Simulation summary

L12 Au3Cu, uniaxial strain ∥ [111]: -1.5% by DFT (r2SCAN) -> mean atomic volume 16 Å³ per atom; vs experiment: unstrained Au3Cu (Pm-3m): volume = 17.07 Å³/atom (diffraction)
YMoN3 (space group Cmcm, No. 63) by mBEEF -> mean atomic volume 14 Å³ per atom
K2Mg2SbBi (space group P4mm, No. 99) by DFT-PBEsol -> mean atomic volume 32 Å³ per atom
Y3PSe2 (space group P-3m1, No. 164) by DFT (r2SCAN) -> mean atomic volume 24 Å³ per atom
CaZr2Ir2 (space group I4/mmm) by rev-vdW-DF2 -> mean atomic volume 22 Å³ per atom
Ag2ZnPbSe4 (space group I-4, No. 82) by rMS-RPBEl -> mean atomic volume 28 Å³ per atom
La2AlCd (space group P4/mmm, No. 123) by HISS -> mean atomic volume 29 Å³ per atom
YNiAl2 (space group Cmcm, No. 63) by DFT (LDA) -> mean atomic volume 17 Å³ per atom
Na2Ti2O5 (space group C2/m, No. 12) by SevenNet-0 (machine-learned potential) -> mean atomic volume 14 Å³ per atom
BaSrAl2Ga2O8 (space group P-3, No. 147) by DFT (r2SCAN) -> mean atomic volume 14 Å³ per atom
Li2RaGeSe4 (space group I-42m, No. 121), -0.8% isotropic strain within the (001) plane by r2SCAN+D3(BJ)-ATM -> mean atomic volume 26 Å³ per atom
FeGa2 (space group Fm-3m, No. 225) by DFT (LDA) (remark: not the ground state; doubtful) -> mean atomic volume 14 Å³ per atom